Within r²SCAN+U, TlBiFeO3Cl (#129) is found to have a net moment of 0.0 μB per atom. Li2Pt (#191) was studied in PBE, where its density equals 8.49 g/cm³, its energy above competing phases equals -59 meV/atom, its cohesive energy equals 3.46 eV/atom and its states at Fermi level equals 0.24 per eV per atom. SrFe2O4 (#155) was studied in r²SCAN+U, where its density equals 3.05 g/cm³ and its energy above competing phases equals 232 meV/atom. Within r²SCAN+U, lead manganite (#99) is found to have a largest atomic moment of 2.56 μB, a magnetisation of 0.58 T, a size of the spin polarisation at Fermi level of 77 % and a lead of parallel spins over the best other order of 11 meV per magnetic atom. ZnMoN2 (P63/mmc) was studied in r2SCAN, where its bulk modulus equals 272 GPa. Within r2SCAN, NaLi2Cu3O6 (C2/m) is found to have a density of 4.50 g/cm³, an energy above competing phases of 25 meV/atom and a cohesive energy of 3.96 eV/atom. SrLaF5 (#109) was studied in r2SCAN, where its theoretical least direct gap equals 6.61 eV. Within r2SCAN, RuBe3 (#194) is found to have a volume of 9 Å³ per atom. Within r²SCAN+U, K2CoTiO4 (#82) is found to have a density of 3.26 g/cm³ and an energy above competing phases of 19 meV/atom. calcium dihydroxide (#33) was studied in r²SCAN+D3, where its density equals 2.38 g/cm³ and its energy above competing phases equals 37 meV/atom. Experimentally, Ca(OH)2 (P-3m1) has a density of 2.24 g/cm³ (293 K). K9Pb (#2) was studied in r2SCAN, where its volume equals 69 Å³ per atom. VW2Ir4Ga (#25) was studied in r2SCAN, where its net moment equals 0.0 μB per atom. Mn2CoGa (#44) was studied in r2SCAN, where its largest atomic moment equals 3.53 μB, its magnetisation equals 0.00 T, its size of the spin polarisation at Fermi level equals 0.0 % and its lead of parallel spins over the best other order equals -98 meV per magnetic atom. When Mn2CoGa (F-43m) is measured, the net moment is 0.512 μB/atom (at 2 K, by magnetometry, on a single crystal). Within HSE06, KCuSe (#194) is found to have a theoretical least direct gap of 1.31 eV. K2PtAs2 (#63) was studied in r2SCAN, where its energy above competing phases equals 1 meV/atom. TmPdSn (#62) was studied in PBE (remark: 4f moments left out), where its net moment equals 0.0 μB per atom.